MACE-MPA-0 (machine-learned potential) run on orthorhombic tantalum boride Ta3B4 (Immm, orthorhombic) finished: cell volume per atom = 10.4 Å3/atom; vs experiment: volume 10.30 Å³/atom (diffraction)
EAM (force field) run on rhombohedral intermetallic Co3Al2 (R-3m, rhombohedral), +0.8% uniaxial strain along [0001] finished: cell volume per atom = 14.0 Å3/atom
PET-OMat-S (machine-learned potential) run on trigonal Pb2H3I (P-3m1, trigonal) finished: cell volume per atom = 19.4 Å3/atom
r²SCAN run on LiSc2BiO6 (R3), -1.5% biaxial strain in the (0001) plane finished: cell volume per atom = 11.8 Å3/atom